Calculated properties

According to r²SCAN, tetragonal Cr-Pt-Au compound CrPt4Au3 [I4/mmm, No. 139] has a volume of 15.9 Å³ per atom.

According to PET-OMAD-S (machine-learned potential), Ga2Al3BAs6 [Cm] (+2.4% biaxial strain in the (010) plane) has a volume of 21.9 Å³ per atom.

At the LDA level, cubic strontium boride (SrB6) [Pm-3m, No. 221] shows a volume of 10.1 Å³ per atom.

At the MACE-MPA-0 (machine-learned potential) level, Cd4Sn2S3Se3 [Cm] shows a volume of 23.7 Å³ per atom.

According to r²SCAN, hexagonal tantalum copper phosphide (Ta6CuP2) [P-62m, No. 189] has a volume of 15.8 Å³ per atom.

At the r²SCAN level, tetragonal potassium aluminum hydride (K2AlH5) [P4/mmm, No. 123] shows a volume of 15.3 Å³ per atom.

According to EAM (force field), tetragonal Co-Ni-Pd compound Co2NiPd [P4/nmm, No. 129] has a volume of 12.1 Å³ per atom.

At the r²SCAN level, hexagonal Mn-Os-Ga compound MnOs6Ga [P-6m2, No. 187] shows a volume of 13.6 Å³ per atom.

According to SevenNet-l3i5 (machine-learned potential), monoclinic Sr3CoC3P2N [Pm, No. 6] has a volume of 22.3 Å³ per atom.

According to MACE-MPA-0+D3(BJ) (machine-learned potential), La2Hf2O5Se2 [I4/mmm] has a volume of 18.5 Å³ per atom.

At the PBEsol level, theta-Al2Cu (-1.2% isotropic strain within the (100) plane) shows a volume of 14.2 Å³ per atom. In experiments on unstrained Al2Cu (I4/mcm), the volume is 14.96 Å³/atom (diffraction).

According to r²SCAN, orthorhombic Ag2CaGeS2Se2 [Fmm2, No. 42] has a volume of 25.2 Å³ per atom.